Computed values

formula; space group; system; experiment; functional; remark; result
MgIn2Po4; I-4; substitutional cadmium on the magnesium site, 1 in 5; -; rVV10; doubtful: it includes the strain energy of another functional's geometry; substitution energy 0.63 eV
Rh2Te; P31m; neutral tellurium vacancy (site 1 of 2), 27-atom cell, Rh-rich; -; hybrid DFT (HSE06); doubtful: it includes the strain energy of another functional's geometry; defect formation energy 3.97 eV
La2Ag3CuAl4; P-4m2; neutral copper-on-silver antisite defect (4-fold site), 40-atom cell, from the pure elements; -; r²SCAN+SOC; doubtful: it includes the strain energy of another functional's geometry; defect formation energy -0.12 eV
(11-20)-oriented UCu2As2 surface; P-3m1; 4.0 Å film; -; rVV10; doubtful: it includes the strain energy of another functional's geometry; surface energy 1.04 J/m²
TaMoFe4; -; (10-10)-oriented slab, about 8 Å thick, with Co for the outermost Fe; -; DFT-PBEsol; -; work function 4.44 eV
ZrPtCuAl; F-43m; (110) surface, 4.5 Å film; -; DFT (r2SCAN); -; density of states within about 0.2 eV of the Fermi level 0.491 states/eV per atom
(010)-oriented Fe4ZnGa surface; C2/m; 6.0 Å film; -; optB88-vdW; -; "density of states within about 0.2 eV of the Fermi level 0.784 states/eV per atom; spin polarisation near the Fermi level -36.59 %; largest spin moment on one atom 2.610 μB"
RbKCd2As2; P-3m1; -; -; MACE-MPA-0 (machine-learned potential); -; bulk modulus 27 GPa
CaY2Al9; R-3m; substitutional tungsten on the calcium site, 1 in 4; -; DFT (r2SCAN); doubtful: the result may have an error that comes from the set-up or the analysis; mean distance from the doped site to its 20 nearest neighbours 3.470 Å
NbCoGe; P63mc; (11-20) surface, 4.0 Å film; -; DFT-PBEsol; -; work function 4.58 eV
Li2Al2Se3S; C2; -; -; PET-MAD-S 1.6 (machine-learned potential); -; "shear modulus (Hill average) 21.00 GPa; Young's modulus (Hill average) 53.74 GPa; highest zone-centre vibration of the computed cell 414.8 cm⁻¹; energy of mixing from LiAlS2 and LiAlSe2 in the I-42d structure 2.959 meV/atom; Poisson's ratio (Hill average) 0.280; longitudinal speed of sound in a polycrystal 4.684 km/s"
Sc6NiGa5; Cmmm; -; -; DFT-PBEsol; -; elastic Debye temperature 340.7 K
(001)-oriented ScAgSe2 surface; P2_12_12_1; 19.6 Å film; -; DFT (LDA); -; electron affinity 5.10 eV
CuAuSn; I4/mmm; -; -; r²SCAN+SOC; -; energy of formation -0.07 eV per atom
(100)-oriented VZnGa2 surface; I-4m2; 9.1 Å film; -; DFT-PBEsol; -; "mean distance to the nearest neighbour 2.569 Å; distance between the film's outermost nuclei 7.579 Å; shortest distance between two atoms 2.537 Å"
Ti3Ru2Cu; P4/mmm; substitutional palladium on the copper site, 1 in 4; -; hybrid DFT (HSE06); -; substitution energy -1.32 eV
Ni6Sn7Bi; Pm; Ga substituting for Sn (site 5 of 7), 1 in 14; -; DFT-PBEsol; -; density of states within about 0.4 eV of the Fermi level 0.454 states/eV per atom
CaTiNbIr2; I-4m2; Ba substituting for Ca, 1 in 5; -; HSE12s; -; density of states within about 0.4 eV of the Fermi level 0.542 states/eV per atom
ordered W1.5Mo1.5Al; R32; -; -; hybrid DFT (HSE06); doubtful: it includes the strain energy of another functional's geometry; energy of formation -0.15 eV per atom
Ca2Rh6B; Fm-3m; -; -; DFT (LDA); doubtful: it includes the strain energy of another functional's geometry; energy of formation -0.31 eV per atom
LaTaSi3; -; (11-20) film, about 9 Å thick (on the ordered crystal's own axes), with Ge for the outermost Si; -; hybrid DFT (HSE06); -; calculated band gap 0.00 eV
(311)-oriented IrSn2 surface; Fm-3m; 9.6 Å film; bulk IrSn2 (Fm-3m): band gap = 0 eV (a metal, no gap); hybrid DFT (HSE06); -; calculated band gap 0.00 eV
SrCo2PAs; I4mm; -; -; DFT (r2SCAN); doubtful: it includes the strain energy of another functional's geometry; energy of formation -0.74 eV per atom
(100)-oriented FePd6Zn5 surface; C2/m; 19.6 Å film; -; r²SCAN+rVV10; -; surface energy 1.64 J/m²
La2Zr2GeO9; C2/m; substitutional sulfur on the oxygen site (site 7 of 7), 1 in 18; -; DFT-PBEsol; -; substitution energy 3.07 eV
BeCd4Te5; Cm; substitutional selenium on the tellurium site (next to 1 Be), 1 in 15; -; BEEF-vdW; -; "calculated widest gap near the Fermi level 0.922 eV; calculated gap between filled and empty levels 0.922 eV"
Y2O2BrI; P4mm; 2D form, 2 layers; -; r²SCAN+D3(BJ); -; cleavage energy 0.29 J/m²
GaAl4N5; I-4; (100) surface, 7.0 Å film; -; hybrid DFT (HSE06); -; "mean distance to the nearest neighbour 1.847 Å; distance between the film's outermost nuclei 6.516 Å; shortest distance between two atoms 1.814 Å"
NiAs-type scandium monotelluride; -; -; -; hybrid DFT (HSE06); -; density of states within about 0.4 eV of the Fermi level 0.556 states/eV per atom
Sn5S6Se4; Cm; -; SnS1.2Se0.8 (alloy, P-3m1): band gap = 1.71 eV (300 K, piezoreflectance); rVV10; doubtful: it relaxed to a cell whose proportions differ from the given one's by over 8%; "calculated widest gap near the Fermi level 0.514 eV; calculated gap between filled and empty levels 0.514 eV"
(100)-oriented ZrCoSi surface; P4/nmm; 5.6 Å film; -; r²SCAN+rVV10; -; surface energy 2.73 J/m²
ordered InAs0.5Sb0.5; P1; neutral antimony vacancy (site 2 of 2), 32-atom cell, from the pure elements; -; r²SCAN+D3(BJ); doubtful: it includes the strain energy of another functional's geometry; defect formation energy 2.73 eV